DFT results

With HSE06+D3(BJ), we obtain for monoclinic InSbS (space group C2/m, No. 12) a calculated band gap of 1.3 eV.
With r²SCAN, we obtain for orthorhombic Si7C (space group Amm2, No. 38) (shear strain of +3.38% between the [100] and [001] directions) a density of states within about 0.2 eV of the Fermi level of 0.065 states/eV per atom, an energy relative to the unstrained cell of 5.331 meV/atom and a shear stress of 2.869 GPa.
With PBEsol, we obtain for tetragonal Na2LiTaS4 (space group P-42m, No. 111) a bulk modulus of 10 GPa.
With r²SCAN, we obtain for AgHg2BSe2S2 (space group Pmn21) a formation energy of -0.3 eV per atom.
Calculations on rhombohedral InGa2BP4 (space group R3m, No. 160) (+1% (0001) biaxial strain, out-of-plane dimension fixed) with GW (G0W0@HSE06) yield a calculated band gap of 1.1 eV.
With PBEsol, we obtain for tetragonal Zn5Cu4 (space group I4/mmm, No. 139) a bulk modulus of 132 GPa.
With LDA, we obtain for orthorhombic Hg4SSe2Te (space group Pmm2, No. 25) (remark: doubtful: it includes the strain energy of another functional's geometry) a formation energy of -0.2 eV per atom.
Calculations on rhombohedral Zr2ZnGa3 (space group R-3m, No. 166) with r2SCAN+SOC yield a volume of 17 Å³ per atom.
With r²SCAN, we obtain for orthorhombic Ta6Cu3Ag (space group Amm2, No. 38) a formation energy of 0.1 eV per atom.
Calculations on hexagonal Ti4In3 (space group P6/mmm, No. 191) with PET-MAD-S 1.6 (machine-learned potential) yield a lowest optical phonon at the zone centre (negative if imaginary) of 85.30 cm⁻¹.
With MS1, we obtain for β-Sn (space group I4_1/amd, No. 141) (+2.4% (100) biaxial strain, out-of-plane dimension fixed) a density of states within about 0.2 eV of the Fermi level of 0.481 states/eV per atom, a mean Fermi velocity of 12.69 10⁵ m/s, an energy relative to the unstrained cell of 9.111 meV/atom and a mean in-plane stress, positive in tension of 2.289 GPa.
Calculations on rhombohedral NbAl5 (space group R-3c, No. 167) with PET-OMAD-S (machine-learned potential) yield an elastic constant C44 of 98.29 GPa, a Poisson's ratio (Hill average) of 0.182, a longitudinal speed of sound in a polycrystal of 7.278 km/s, a transverse speed of sound in a polycrystal of 4.539 km/s and an elastic Debye temperature of 591.6 K.
Calculations on triclinic GePb2Si2C4Sn (space group P1, No. 1) ([001] axis strained uniaxially by -1%) with PET-MAD-S 1.6 (machine-learned potential) yield a volume of 16 Å³ per atom.
With HSEsol, we obtain for tetragonal In3GaP4 (space group P-4m2, No. 115) a volume of 24 Å³ per atom.
With DD-RSH-CAM, we obtain for Mg3CdZn2Se6 (space group P1) a calculated band gap of 3.4 eV.
Calculations on rhombohedral InGaO3 (space group R3c, No. 161) (+1.5% (0001) biaxial strain, out-of-plane dimension fixed) with HSE06+BSE yield a refractive index at 589 nm with excitons of 2.154.
With PBEsol, we obtain for hexagonal HgScAu2Si2 (space group P-6m2, No. 187) a bulk modulus of 109 GPa.
Calculations on K2CdSnO4 (space group I-4) with PBEsol yield an elastic constant C44 of 20.45 GPa.
Calculations on NiAs-type ScTe (space group P6_3/mmc, No. 194) ([1-100] axis strained uniaxially by +2%) with r²SCAN (remark: without LO-TO splitting) yield a highest zone-center phonon frequency of 209 cm⁻¹.
Calculations on cubic FeSi (space group Pm-3m, No. 221) ((110)-plane biaxial strain: -1%) with HSE06 yield a calculated band gap of 0.0 eV. In experiments on unstrained FeSi (P213), the band gap is 0.06 eV (electrical transport).
With PBEsol, we obtain for hexagonal ScTiB4 (space group P6/mmm, No. 191) a formation energy of -1.0 eV per atom.
Calculations on orthorhombic TaNiGe (space group Pnma, No. 62) with HSE06 (remark: doubtful: it includes the strain energy of another functional's geometry) yield a formation energy of -0.5 eV per atom.
Calculations on InAl3N4 (space group P3m1) (at 8 GPa) with HSE06 yield a calculated smallest direct gap of 2.695 eV.
Calculations on orthorhombic InB4P3As2 (space group Imm2, No. 44) with PET-OMAD-S (machine-learned potential) yield a volume of 15 Å³ per atom.
With SCAN, we obtain for Mo3TiC2Sn2 (space group P3m1) (on the lattice of Nb3TiC2Sn2) a density of states within about 0.2 eV of the Fermi level of 0.549 states/eV per atom.
With LDA, we obtain for B1 ZnO ([001] axis strained uniaxially by +1%) a lowest optical phonon at the zone centre (negative if imaginary) of 207.6 cm⁻¹.
Calculations on tetragonal PbGeTe4 (space group I422, No. 97) ((001)-plane biaxial strain: +0.5%) with LDA yield a volume of 29 Å³ per atom.
Calculations on orthorhombic VNb (space group Cmmm, No. 65) with PBEsol yield a density of states within about 0.2 eV of the Fermi level of 1.521 states/eV per atom, a mean Fermi velocity of 4.157 10⁵ m/s, a Drude plasma energy (mean over directions) of 7.584 eV and a resistivity times mean free path, ρλ (mean over directions) of 4.356 10⁻¹⁶ Ω m².
Calculations on tetragonal BaPdAlSi2 (space group I4mm, No. 107) with PET-OMAD-S (machine-learned potential) yield a volume of 20 Å³ per atom.
Calculations on tetragonal NbMo3 (space group P4_2/mmc, No. 131) with r²SCAN yield a volume of 16 Å³ per atom.
With optB86b-vdW, we obtain for orthorhombic Al3BP3As (space group Pmm2, No. 25) ((001)-plane biaxial strain: -1.5%) an energy relative to the unstrained cell of 4.107 meV/atom and a mean in-plane stress, positive in tension of -2.367 GPa.
With r2SCAN+D3(BJ), we obtain for CaC4Se4 (space group I41/amd) (remark: doubtful) a mean electron effective mass of 0.61 electron masses.